Q: What does HSE give for SrCaTe2 (P6_3/mmc)?
A: The calculated energy band gap is 2.18 eV.

Task: estimate the HSE result for CsCu2NbTe4 (Pna2_1).
Answer: calculated energy band gap 1.63 eV

Q: What does r²SCAN give for MoNi2Rh6 (C2/m)?
A: The calculated energy band gap is 0.00 eV.

Task: estimate the r2SCAN+U result for orthorhombic GdCrO3.
Answer: calculated energy band gap 2.95 eV
When it is measured, the optical gap is 3.21 eV (from a Tauc plot for a direct gap, at an unstated temperature, by diffuse reflectance, on a powder).

Task: estimate the r²SCAN result for Sc4MgRhCu2 (R-3m).
Answer: calculated energy band gap 0.00 eV

Q: What does HSE give for Mg3Sc4Se8 (C2/m)?
A: The calculated energy band gap is 0.00 eV.

Q: What does r2SCAN+rVV10 give for Sr8RhCu2 (C2/m)?
A: The calculated energy band gap is 0.00 eV.

Q: What does HSE give for C12H12N2 (P-1)?
A: The calculated energy band gap is 3.95 eV.

Task: estimate the HSE result for K2CaVCl6 (Fm-3m).
Answer: calculated energy band gap 4.16 eV

Q: What does HSE give for C6H6BiCl4N3 (P-1)?
A: The calculated energy band gap is 3.88 eV.

Task: estimate the HSE result for Na2GaCrF8 (Cmmm).
Answer: calculated energy band gap 5.22 eV

Task: estimate the r2SCAN+rVV10 result for PbEu3I8 (P3m1).
Answer: calculated energy band gap 0.44 eV

Q: What does HSE give for FeAl3 (P4_2/mnm)?
A: The calculated energy band gap is 0.66 eV.

Q: What does r²SCAN give for Ti2PtCu (I4/mmm)?
A: The calculated energy band gap is 0.00 eV.

Q: What does HSE give for BaMgS2 (P2_1/c)?
A: The calculated energy band gap is 3.24 eV.

Task: estimate the r²SCAN result for MgCu2In2 (Pmmn).
Answer: calculated energy band gap 0.00 eV

Task: estimate the HSE result for Nd3Si2S8Br (C2/c) (remark: 4f levels left out).
Answer: calculated energy band gap 3.66 eV

Task: estimate the HSE result for Ba3CaPa2N6 (C2/m).
Answer: calculated energy band gap 0.99 eV

Task: estimate the GW (G₀W₀@r2SCAN) result for LiH2AsO4 (Pna2_1).
Answer: calculated energy band gap 8.07 eV

Q: What does HSE give for Ba4TiN4 (P-1)?
A: The calculated energy band gap is 1.67 eV.

Task: estimate the r²SCAN result for LiGdCr2O8 (I-4m2).
Answer: calculated energy band gap 2.40 eV

Task: estimate the r2SCAN+rVV10 result for Se (C2221).
Answer: calculated energy band gap 1.49 eV
In the lab, Se (hexagonal (grey, metallic), P3121) shows a band gap of 1.79 eV (300 K).

Q: What does r2SCAN+U give for TlNiSO4 (P21/m)?
A: The calculated energy band gap is 1.64 eV.

Q: What does r²SCAN give for Nb2RhGa (Pmmm)?
A: The calculated energy band gap is 0.00 eV.

Q: What does HSE give for CaHf2TeO8 (Cmmm)?
A: The calculated energy band gap is 4.07 eV.

Task: estimate the HSE result for CsGdSe2 (R-3m).
Answer: calculated energy band gap 2.62 eV

Task: estimate the HSE result for Ba2SrCu2HgO6 (P4/mmm).
Answer: calculated energy band gap 1.64 eV

Q: What does HSE give for Rb2Cd(SeO3)2 (R-3m)?
A: The calculated energy band gap is 5.44 eV.
Experiment gives Rb2Cd(SeO3)2 (R-3m) a band gap of 4.75 eV (powder, UV-vis diffuse reflectance).

Q: What does HSE give for Cs2NaLi2I5 (C2/m)?
A: The calculated energy band gap is 4.99 eV.

Task: estimate the HSE result for CsCeMnO3 (Cmcm).
Answer: calculated energy band gap 2.42 eV

Task: estimate the HSE result for K4Sm3NpS8 (R-3m) (remark: 4f levels left out).
Answer: calculated energy band gap 1.83 eV

Task: estimate the HSE result for CsSrPrBr6 (P-31c) (remark: 4f levels left out).
Answer: calculated energy band gap 5.64 eV